Computed values

## Ca3(BO3)2 (R-3c, no. 167), Cl substitutional on O (Cl_{O})
r2SCAN with HSE06 band edges results
transition level above valence band (+1/-1): 4.49 eV
transition level below conduction band (+1/-1): 2.26 eV

## CuInSeS(11-1) surface (Cc, no. 9), Cu termination above Se and, on the other side, Se termination above In
r2SCAN results
mean surface energy: 0.46 J/m²
mean tensile surface stress averaged over directions: 0.2 N/m

## CdZnSe2 (Pmn21), F on Se's site, site 2a at 0 0.1 0.61, in the growth that favours it most
r2SCAN+rVV10 with HSE06 band edges results
formation energy with Fermi level in mid gap: 0.71 eV

## Ag2HgSiO4 (Fmm2), (100) surface, ending in half a plane of Ag over O
r2SCAN results
surface energy: 0.48 J/m²

## ScxIn1−xNbO4 (x = 0.35) (P2/c, no. 13), randomly mixed alloy
r2SCAN results
volume: 11.9 Å³ per atom

## InAlP2 (P-4m2), In vacancy
r2SCAN with HSE06 band edges results
transition level above valence band (+3/+1): 0.57 eV
transition level below conduction band (+3/+1): 1.70 eV
transition level above valence band (+1/-1): 0.96 eV
transition level below conduction band (+1/-1): 1.31 eV
transition level above valence band (-1/-2): 1.03 eV
transition level below conduction band (-1/-2): 1.24 eV

## PbSb2O6-type CaSb2O6 (P-31m), Ca on Sb's site
r2SCAN with HSE06 band edges results
unpaired electrons (charge -2): 1
unpaired electrons (charge -3): 0.00

## Lu3Ga5O12 garnet, Lu self-interstitial (Lu_{i})
r2SCAN with HSE06 band edges results
unpaired electrons (charge +3): 0.00
unpaired electrons (charge +2): 1
unpaired electrons (charge +1): 0.00

## zinc-blende CdTe, vacancy–vacancy defect pair (V_{Cd}–V_{Cd})
r2SCAN results
remark: v_Cd–v_Cd can rearrange into a lower defect
metastable transition level above valence band (-1/-2): 0.34 eV

## paracelsian-type SrGa2Si2O8, Si-on-Ga antisite (Si_{Ga}), site 4e at 0.07 0.69 0.05
r2SCAN with HSE06 band edges results
remark: further charges may be stable
emission width at 300 K (hole capture at charge 0): 0.93 eV

## La3Cu(010) surface (Cmcm, no. 63), La termination above 2 La
r2SCAN results
surface energy: 0.71 J/m²

## SmVO3(001) surface (Pnma, no. 62), 2 O termination above O
r2SCAN+U results
surface energy: 1.57 J/m²

## Rb2CuBr3(013) surface (Pnma, no. 62), Cu termination above Rb, from the bulk band edges
r2SCAN+rVV10 results
ionization energy: 4.08 eV

## Ag2BeSnSe4 (I-42m, no. 121), Al substitutional on Sn (Al_{Sn}), in the growth that favours it most
r2SCAN+rVV10 with HSE06 band edges results
remark: further charges may be stable
formation energy with Fermi level in mid gap: 0.25 eV

## Na2Ga2GeO6 (C2/m, no. 12), vacancy on the O sublattice (V_{O}), site 8j at 0.22 0.16 0.69, in the growth that favours it most
r2SCAN with HSE06 band edges results
remark: further charges may be stable
formation energy with Fermi level at valence band top (charge +2): -3.57 eV
formation energy with Fermi level at valence band top (charge +1): -0.67 eV
formation energy with Fermi level at valence band top (charge 0): 2.50 eV

## MoTe2 (P21/m), dilute Si solute
r2SCAN+rVV10 results
remark: it replaces Te
heat of solution at saturation: 1.23 eV
change of volume: 0.1 Å³ per solute atom

## Y7Au2Te2 (Imm2, no. 44)
r2SCAN results
nearest neighbours (Y–Au): 2.93 Å
nearest neighbours (Y–Te): 3.14 Å

## ZnS1−xOx (x = 0.033) (P6_3mc, no. 186), randomly mixed alloy
r2SCAN results
mixing energy: 10.4 meV/atom
interaction parameter: 0.647 eV per shared site
density: 4.17 g/cm³
volume above Vegard's law: -0.1 %

## Lu5GaS9 (P-1, no. 2), Zr substitutional on Lu (Zr_{Lu}), site 2i at 0.36 0.16 0.77
r2SCAN with HSE06 band edges results
remark: further charges may be stable
zero phonon line (hole capture at charge 0): 2.10 eV
relaxation energy (hole capture at charge 0): 0.41 eV
mean phonon energy (hole capture at charge 0): 30 meV
lower bound on the Huang Rhys factor (hole capture at charge 0): 13.4
classical barrier to nonradiative capture (hole capture at charge 0): 1.76 eV
emission peak if radiative (hole capture at charge 0): 1.69 eV

## TmOI (P4/nmm), Tm vacancy, in the growth that favours it most
r2SCAN+rVV10 with HSE06 band edges results
remark: further charges may be stable
formation energy with Fermi level at valence band top (charge -2): 8.49 eV
formation energy with Fermi level at valence band top (charge -3): 9.73 eV

## M-Nb2O5 (I4/mmm, no. 139)
r2SCAN results
volume: 14.2 Å³ per atom
observed: volume 14.29 Å³/atom (diffraction)

## CoIr(112) surface (I4_1/amd, no. 141), CoIr termination above CoIr
r2SCAN results
work function: 5.22 eV

## Pt3B2(0001) surface (R-3c, no. 167), B termination above 3 Pt
r2SCAN results
outer atoms move out from slab middle (B): -0.47 Å

## alpha-quartz SiO2 (P3221), Hf on Si's site next to interstitial O
PBE0 results
transition level above valence band (0/-1): 3.95 eV
transition level above valence band (-1/-2): 4.74 eV

## MgIn2N2(10-11) surface (R-3m, no. 166), In termination above N, from the bulk band edges
HSE06 results
ionization energy: 4.45 eV

## K2PtBr4(100) surface (P4/mmm, no. 123), half a plane of K termination above 2 Br, from the bulk band edges
r2SCAN+rVV10 results
ionization energy: 4.53 eV

## W5Ge3(110) surface (I4/mcm, no. 140), 2 Ge termination above W2Ge and, on the other side, W2Ge termination above 2 W
r2SCAN results
mean surface energy: 1.67 J/m²
mean tensile surface stress averaged over directions: 3.9 N/m

## MnFe6Ge6 (P6/mmm), neutral Mn vacancy, Mn-rich
r2SCAN results
unrelaxed formation energy: 0.79 eV
change of net moment: -4.4 μB

## LTO La2NiO4(010) surface, O termination above La
r2SCAN+U results
moment within spheres of topmost atoms (Ni): 1.62 μB

## Cs2SO4 (Pnma, no. 62), vacancy on the O sublattice (V_{O}), site 4c at 0.44 0.25 0.59, in the growth that favours it most
r2SCAN with HSE06 band edges results
remark: further charges may be stable; From another starting structure this defect rearranged the whole cell, so a lower form exists, its energies are upper limits, and its levels may be wrong
formation energy with Fermi level at valence band top (charge +2): -1.14 eV
formation energy with Fermi level at valence band top (charge +1): -1.33 eV
formation energy with Fermi level at valence band top (charge 0): 0.52 eV

## HfOS (P2_13, no. 198), Nb substitutional on Hf (Nb_{Hf})
r2SCAN with HSE06 band edges results
emission width at 300 K (hole capture at charge 0): 0.44 eV

## MoxW1−xSe2 (x = 0.857) (R3m, no. 160), randomly mixed alloy
HSE06 results
gaps to the conduction edge at other points (near k = (0.33, 0.33, 0.25)): 1.52 eV